Calculated properties

Task: estimate the r²SCAN result for Ni2Pd4Ge3 [Amm2].
Answer: unit-cell edge length a 3.165 Å, unit cell dimension b 11.86 Å, unit-cell parameter c 6.752 Å, density 9.971 g/cm^3, ⟨dNN⟩ 2.472 Å and shortest Ni–neighbor distance in the first coordination shell 2.597 Å

Task: estimate the HSE result for β-O3W [Pbcn, orthorhombic].
Answer: unit-cell edge length a 7.566 Å, unit cell dimension b 7.720 Å, unit-cell parameter c 7.563 Å, density 6.971 g/cm^3, ⟨dNN⟩ 1.774 Å and shortest O–neighbor distance in the first coordination shell 1.758 Å
Measurements on it find a density of 7160 kg/m³ (orthorhombic, 298 K).

Task: estimate the r²SCAN result for As3GaIn5N3 [P3m1, trigonal].
Answer: unit-cell edge length a 3.545 Å, unit-cell parameter c 18.76 Å, density 7.405 g/cm^3, ⟨dNN⟩ 2.504 Å, shortest N–neighbor distance in the first coordination shell 2.363 Å and longest N–neighbour distance in the first coordination sphere 2.444 Å

Q: What does r2SCAN+rVV10 give for C14H24N2NiO15P4 [C2/c, monoclinic] (at 1 GPa)?
A: The unit-cell edge length a is 18.53 Å, the unit cell dimension b is 17.25 Å, the unit-cell parameter c is 7.034 Å, the density is 2.023 g/cm^3, the ⟨dNN⟩ is 1.170 Å and the shortest N–neighbor distance in the first coordination shell is 1.331 Å.

Task: estimate the r²SCAN result for CaScSb2 [I4/mmm] (+1.2% biaxial strain in the (001) plane).
Answer: unit-cell edge length a 4.571 Å, unit-cell parameter c 22.26 Å, density 4.692 g/cm^3, ⟨dNN⟩ 3.078 Å, shortest Sc–neighbor distance in the first coordination shell 2.899 Å and longest Sc–neighbour distance in the first coordination sphere 3.232 Å

Q: What does r2SCAN+D3(BJ) give for H3PSe4 [Cm, monoclinic] (remark: doubtful)?
A: The unit-cell edge length a is 6.987 Å and the unit cell dimension b is 10.78 Å.

Q: What does r²SCAN give for In3Sb2As [I4/mmm] (+1.6% uniaxial strain along [110])?
A: The unit-cell edge length a is 4.250 Å, the unit-cell parameter c is 17.84 Å, the density is 6.831 g/cm^3, the ⟨dNN⟩ is 2.896 Å, the shortest In–neighbor distance in the first coordination shell is 2.811 Å and the longest In–neighbour distance in the first coordination sphere is 3.120 Å.

Q: What does r²SCAN give for Co2Ni2PtSi10 [R3m, rhombohedral] (at 3 GPa)?
A: The unit-cell edge length a is 3.792 Å, the unit-cell parameter c is 47.34 Å, the density is 6.009 g/cm^3, the ⟨dNN⟩ is 2.281 Å and the avg. NN distance at the Pt site (8 neighbors) is 2.458 Å.

Q: What does HSE give for BaCl4Sr [P4/mmm, tetragonal]?
A: The unit-cell edge length a is 5.068 Å, the unit-cell parameter c is 7.206 Å, the density is 3.290 g/cm^3, the ⟨dNN⟩ is 3.082 Å, the shortest Ba–neighbor distance in the first coordination shell is 3.151 Å and the longest Ba–neighbour distance in the first coordination sphere is 3.151 Å.

Task: estimate the r²SCAN result for AgCuCoSn [Pmmm].
Answer: unit-cell edge length a 3.504 Å, unit cell dimension b 3.960 Å, unit-cell parameter c 4.253 Å, density 9.820 g/cm^3, ⟨dNN⟩ 2.644 Å and shortest Cu–neighbor distance in the first coordination shell 2.644 Å

Task: estimate the r²SCAN result for W6CoPtNi4 [Amm2] (-3% biaxial strain in the (100) plane).
Answer: unit-cell edge length a 2.710 Å, unit cell dimension b 5.143 Å, unit-cell parameter c 22.19 Å, density 17.09 g/cm^3, ⟨dNN⟩ 2.555 Å and shortest Pt–neighbor distance in the first coordination shell 2.572 Å

Task: estimate the GGA-PBEsol result for Ni3AgCu2Au2 [R3m].
Answer: unit-cell edge length a 4.199 Å, unit-cell parameter c 20.55 Å, density 12.78 g/cm^3 and ⟨dNN⟩ 2.496 Å

Q: What does HSE give for O2Si [P6_322, hexagonal] (under uniaxial strain of -1.6% in the [0001] direction)?
A: The unit-cell edge length a is 5.120 Å, the unit-cell parameter c is 8.416 Å, the density is 2.089 g/cm^3, the ⟨dNN⟩ is 1.598 Å, the shortest O–neighbor distance in the first coordination shell is 1.590 Å and the longest O–neighbour distance in the first coordination sphere is 1.606 Å.
In experiments on unstrained O2Si (amorphous, silica glass), the density is 2.21 g/cm³. In experiments on unstrained O2Si (β-tridymite (intermediate), P6322), a = 5.01 Å.

Q: What does HSE give for Ga3In2P5 [Imm2, orthorhombic] (-1.6% isotropic strain within the (100) plane)?
A: The unit-cell edge length a is 4.020 Å, the unit cell dimension b is 19.68 Å, the unit-cell parameter c is 5.539 Å, the density is 4.500 g/cm^3, the ⟨dNN⟩ is 2.376 Å and the shortest Ga–neighbor distance in the first coordination shell is 2.336 Å.

Task: estimate the r²SCAN result for CGe5Si4 [Imm2, orthorhombic] (-0.5% isotropic strain within the (001) plane).
Answer: unit-cell edge length a 3.748 Å, unit cell dimension b 3.748 Å, unit-cell parameter c 26.94 Å, density 4.278 g/cm^3, ⟨dNN⟩ 2.284 Å and shortest Ge–neighbor distance in the first coordination shell 2.350 Å

Q: What does GGA-PBEsol give for MnV5B8 [C2] (-1% biaxial strain in the (100) plane)?
A: The unit-cell edge length a is 4.202 Å, the unit cell dimension b is 12.94 Å, the unit-cell parameter c is 4.149 Å, the density is 5.832 g/cm^3, the ⟨dNN⟩ is 1.924 Å and the shortest B–neighbor distance in the first coordination shell is 1.713 Å.

Q: What does r²SCAN give for BaCu2O3 [Cmmm] (+0.5% biaxial strain in the (001) plane)?
A: The unit-cell edge length a is 4.001 Å, the unit cell dimension b is 11.64 Å, the unit-cell parameter c is 3.871 Å, the density is 5.754 g/cm^3, the ⟨dNN⟩ is 2.036 Å and the shortest Ba–neighbor distance in the first coordination shell is 2.783 Å.

Task: estimate the r²SCAN result for Li2Na2O2S2Ti [C2/m, monoclinic] (at 8 GPa).
Answer: unit-cell edge length a 11.26 Å, unit cell dimension b 3.181 Å, unit-cell parameter c 7.615 Å, density 3.043 g/cm^3, ⟨dNN⟩ 2.056 Å and shortest O–neighbor distance in the first coordination shell 1.814 Å

Q: What does r²SCAN give for Nb3Si2 [P4/mbm, tetragonal]?
A: The unit-cell edge length a is 6.726 Å, the unit-cell parameter c is 3.503 Å, the density is 7.018 g/cm^3, the ⟨dNN⟩ is 2.535 Å, the shortest Nb–neighbor distance in the first coordination shell is 2.592 Å and the longest Nb–neighbour distance in the first coordination sphere is 2.685 Å.

Task: estimate the GGA-PBEsol result for CoNi5 [C2/m, monoclinic].
Answer: unit-cell edge length a 4.241 Å, unit cell dimension b 7.341 Å, unit-cell parameter c 4.243 Å, density 9.402 g/cm^3, ⟨dNN⟩ 2.441 Å and β (conventional cell) 109.6 °

Q: What does r²SCAN give for ThSi2-type Si2Y (-0.5% isotropic strain within the (110) plane)?
A: The unit-cell edge length a is 3.974 Å, the unit-cell parameter c is 14.48 Å, the density is 4.213 g/cm^3, the ⟨dNN⟩ is 2.573 Å, the shortest Si–neighbor distance in the first coordination shell is 2.339 Å and the longest Si–neighbour distance in the first coordination sphere is 2.387 Å.
When unstrained Si2Y (alpha-ThSi2 type, I41/amd) is measured, a = 4.04, c = 13.42 Å. When unstrained Si2Y (tetragonal, I41/amd) is measured, the density is 4.39 g/cm³ (theoretical density).

Task: estimate the r²SCAN result for CoIn2 [Fddd] (-0.75% uniaxial strain along [001]).
Answer: unit-cell edge length a 5.171 Å, unit cell dimension b 9.497 Å, unit-cell parameter c 17.56 Å, density 8.892 g/cm^3, ⟨dNN⟩ 2.652 Å and shortest Co–neighbor distance in the first coordination shell 2.644 Å
As measured, CoIn2 (Fddd) has a = 5.3, b = 9.405, c = 17.858 Å (295 K, X-ray diffraction, on the paper's own axes). As measured, unstrained CoIn2 (CuMg2 type, Fddd) has a density of 8.68 g/cm³.

Q: What does r²SCAN give for AgCu12Ge2Ni [Imm2, orthorhombic] (-3.6% isotropic strain within the (001) plane)?
A: The unit-cell edge length a is 4.987 Å, the unit cell dimension b is 8.137 Å, the unit-cell parameter c is 9.313 Å, the density is 9.441 g/cm^3, the ⟨dNN⟩ is 2.464 Å and the shortest Cu–neighbor distance in the first coordination shell is 2.433 Å.

Task: estimate the r2SCAN+D3(BJ) result for AsSe [P2_1/c, monoclinic] (under uniaxial strain of -2% in the [010] direction).
Answer: unit-cell edge length a 6.771 Å, unit cell dimension b 13.57 Å, unit-cell parameter c 10.09 Å, density 4.813 g/cm^3, ⟨dNN⟩ 2.385 Å and shortest As–neighbor distance in the first coordination shell 2.380 Å
In experiments on AsSe (P21/c), a = 6.73 Å (single crystal, single-crystal X-ray diffraction, on the paper's own axes). In experiments on unstrained AsSe (monoclinic, P21/c), the density is 4.811 g/cm³.